Computed values

chalcopyrite MgSiAs₂ (I4̄2d), [100]–[001] shear strain: +2.25% | GW (G0W0@r²SCAN) | calculated min. direct gap 1.855 eV | median optical excitation energy 4.927 eV; vs measured: unstrained MgSiAs2 (I-42d): band gap 1.83 eV